Task: estimate the SCAN result for B4 ZnO.
Answer: computed smallest direct gap 1.115 eV
In experiments on it, the band gap is 3.44 eV (wurtzite, low temperature).

Task: estimate the rigid-ion Morse (force field) result for Ba2Zr2Ti3O12 (space group R-3).
Answer: G_VRH 55.68 GPa, isotropic Young's modulus in the Voigt–Reuss–Hill (VRH) scheme 147.2 GPa, elastic constant C11 238.2 GPa, elastic constant C12 122.8 GPa, elastic constant C13 89.44 GPa and elastic constant C33 183.8 GPa

Q: What does PBE give for α-LiAlO2 (ε_[0001] = -0.5%, uniaxial)?
A: The V/N is 8.2 Å³ per atom.
When unstrained LiAlO2 (P41212) is measured, the volume is 10.52 Å³/atom (diffraction).

Q: What does WC give for CdSrHg2 (space group No. 225)?
A: The electronic DOS in a window of about ±0.2 eV centered on the Fermi energy is 0.489 states/eV per atom and the average Fermi velocity is 8.613 10⁵ m/s.

Task: estimate the PBEsol result for SnSi2CGe2 (space group No. 156) (at a pressure of 10 GPa).
Answer: V/N 17.4 Å³ per atom

Task: estimate the PBE result for LiIn3 (space group No. 221) (in the YIn3 lattice).
Answer: polycrystalline longitudinal sound velocity 2.531 km/s, polycrystalline shear wave velocity 1.190 km/s and θ_D from the mean sound velocity 136.0 K

Task: estimate the B3LYP result for Al4PAs3 (space group Amm2).
Answer: computed smallest direct gap 2.752 eV

Task: estimate the LDA result for NbTi3Si4 (space group No. 47).
Answer: electronic DOS in a window of about ±0.2 eV centered on the Fermi energy 0.567 states/eV per atom